Calculated properties

Ca6Sn2NF [Fm-3m] by mBEEF => average volume per atom 24.1 Å^3/atom
MnBeZn2O4 [I-42m], -1.6% uniaxial strain along [110] by PET-OMat-S (machine-learned potential) => average volume per atom 11.0 Å^3/atom
Y2CuAgSn [Amm2], at 2 GPa by r²SCAN => average volume per atom 21.9 Å^3/atom
CaSnN2 [I-42d] by PET-OMAD-S (machine-learned potential) => average volume per atom 15.4 Å^3/atom
Au2CuVTe4 [P-42m] by r²SCAN (remark: doubtful: two programs disagree under PBEsol) => average volume per atom 28.8 Å^3/atom
CaAgP [P63/mmc] by optB88-vdW => average volume per atom 21.3 Å^3/atom; vs experimental value: CaAgP (P-62m): volume 19.93 Å³/atom (diffraction)
HgSn2ZnTe4 [C2/m] by HSE06 => average volume per atom 28.6 Å^3/atom
In3AlAs4 [P3m1] by PET-OMAD-S (machine-learned potential) => average volume per atom 26.9 Å^3/atom